| compound | space group | system | lab value | method | remark | result |
|---|---|---|---|---|---|---|
| trigonal NaPbFe2O6 | P312 | - | - | DFT-r2SCAN | the magnetic order is undecided | maximum local moment m_max 3.89 μB; magnetic polarization J 0.25 T; energy of the lowest non-ferromagnetic order relative to the ferromagnetic state -15 meV per magnetic atom |
| tetragonal Gd3CTeBr2 | I4122 | - | - | a test of r2SCAN+rVV10's magnetic order (no splitting calculated) | - | mean altermagnetic spin-splitting energy calculated with the HSE06 hybrid functional 0.000 eV |
| rhombohedral Na2Au3Sn | R-3m | - | - | DFT-r2SCAN | - | calculated density 9.79 g/cm³; decomposition energy (negative if stable) 34 meV/atom; energy of cohesion 2.97 eV/atom; Fermi-level density of states 0.25 per eV per atom |
| tetragonal Mn11Fe2Al2Si3 | I-4m2 | - | - | DFT-r2SCAN | - | magnetization M 0.35 Bohr magnetons per atom |
| orthorhombic W3CrB2 | Fmm2 | spin-restricted | - | DFT-r2SCAN | - | B_0 335 GPa |
| LaF3 | Pmmn | - | LaF3 (P-3c1): band gap = 9.7 eV | DFT-HSE06 | - | calculated lowest direct bandgap 8.81 eV |
| monoclinic KAuI3 | P21/c | - | volume = 39.01 Å³/atom (diffraction) | r2SCAN+rVV10 | - | average volume per atom 37.8 Å^3/atom |
| rhombohedral NiTiF6 | R-3 | - | - | r2SCAN+U | - | ΔV/V_0 on Li insertion 2.5 %; average Li intercalation voltage 2.63 V; average Li binding energy at interstitial sites 2.63 eV/atom; lithium atoms accommodated per host formula unit 1; energy of the Li-filled structure relative to competing phases 53 meV/atom |
| tetragonal RbYb2Br5 | I4/mcm | - | - | DFT-HSE06 | - | calculated energy gap 3.45 eV |
| tetragonal CsCoAuAs | P4/nmm | - | - | DFT-r2SCAN | - | maximum local moment m_max 0.81 μB; magnetic polarization J 0.00 T; Fermi-level spin polarization magnitude 0.0 %; energy of the lowest non-ferromagnetic order relative to the ferromagnetic state -19 meV per magnetic atom |
| tetragonal LiTlSr2O4 | I4/mmm | - | - | DFT-r2SCAN | - | calculated density 6.16 g/cm³ |
| alpha-BiTaO4 | - | - | volume = 13.72 Å³/atom (diffraction) | DFT-r2SCAN | - | average volume per atom 13.9 Å^3/atom |
| monoclinic Mn3B10 | P2/m | - | - | DFT-r2SCAN | the magnetic order is undecided | magnetization M 0.05 Bohr magnetons per atom |
| monoclinic Na4FeO4 | C2/c | - | - | r2SCANh | - | calculated lowest direct bandgap 1.63 eV; calculated density 2.88 g/cm³ |
| orthorhombic LiNi3O4 | Immm | - | - | DFT-r2SCAN | - | calculated energy gap 0.00 eV |
| YbBe2P2 | P-3m1 | no spin | - | DFT-r2SCAN | - | B_0 89 GPa |
| hexagonal LiGa | P63/mmc | - | LiGa (Fd-3m): volume = 14.67 Å³/atom (diffraction) | DFT-r2SCAN | - | average volume per atom 15.3 Å^3/atom |
| rhombohedral TiTaN3 | R3c | - | - | DFT-r2SCAN | - | ΔE_f -1.34 eV/atom |
| orthorhombic ThOF2 | Pnma | - | - | DFT-r2SCAN | - | magnetization M 0.00 Bohr magnetons per atom |
| tetragonal MnCo3N | P4/mmm | - | - | DFT-r2SCAN | - | calculated density 7.60 g/cm³; energy of cohesion 4.50 eV/atom; Fermi-level density of states 0.66 per eV per atom |
| brannerite-type CuV2O6 | C2/m | - | - | DFT-r2SCAN | - | calculated density 4.38 g/cm³; decomposition energy (negative if stable) 8 meV/atom; energy of cohesion 5.48 eV/atom |
| cubic K2TeBr6 | - | - | - | r2SCAN+rVV10 | - | calculated density 3.80 g/cm³; decomposition energy (negative if stable) 23 meV/atom; energy of cohesion 2.60 eV/atom |
| orthorhombic Hf3Pt3Si2 | Cmcm | - | - | DFT-PBE | - | average volume per atom 17.5 Å^3/atom |
| monoclinic CrCl2·2H2O | C2/m | - | - | r2SCAN+rVV10 | - | maximum local moment m_max 3.08 μB; magnetic polarization J 0.00 T; energy of the lowest non-ferromagnetic order relative to the ferromagnetic state -14 meV per magnetic atom |
| monoclinic FeAsO4 | Pc | - | FeAsO4 (monoclinic, P21/c): density = 4.32 g/cm³ (single crystal, specific gravity) | r2SCAN+U | - | calculated density 3.16 g/cm³; decomposition energy (negative if stable) 42 meV/atom |
| orthorhombic Fe3CoP2 | Pmc21 | - | - | DFT-PBE | - | maximum local moment m_max 1.65 μB; magnetic polarization J 0.70 T; Fermi-level spin polarization magnitude 19 %; energy of the lowest non-ferromagnetic order relative to the ferromagnetic state 95 meV per magnetic atom |
| rhombohedral LiSrF3 | R-3c | - | - | DFT-HSE06 | - | ΔE_f -3.62 eV/atom |
| orthorhombic LiBF4 | Cmcm | - | - | DD-RSH-CAM | - | calculated energy gap 16.57 eV |
| MnCoNi3Ga4 | P4/mmm | - | - | DFT-r2SCAN | - | calculated density 8.13 g/cm³; decomposition energy (negative if stable) 123 meV/atom; energy of cohesion 3.97 eV/atom; Fermi-level density of states 0.50 per eV per atom |
| hexagonal RbCoCl3 | P63/mmc | - | ordered moment = 3.19 μB (for Co, give or take 0.14, the moment's component along c, at 1.5 K, by neutron diffraction, on a powder) | r2SCAN+rVV10 | - | maximum local moment m_max 2.58 μB; magnetic polarization J 0.00 T |
| EuNi5H3 | P6mm | - | - | DFT-r2SCAN | - | ΔE_f -0.12 eV/atom |
| LiScPb | F-43m | - | - | DFT-HSE06 | - | calculated lowest direct bandgap 1.42 eV |